## MgNi2B2 (I4/mmm, tetragonal)
r2SCAN+rVV10 results
computed band gap: 0.00 eV

## WMnCrAl (F-43m, cubic)
AM05+SOC results
computed band gap: 0.00 eV

## alpha-vanadium(V) oxide, ε_biax = +3% in the (100) plane
r2SCANh results
computed band gap: 3.26 eV
experiment: unstrained V2O5 (orthorhombic layered (Pmmn)): optical gap = 2.38 eV (optical reflectance)

## TiAs2O6H2 (P-3, trigonal)
r2SCAN+D3(BJ) results
computed band gap: 3.26 eV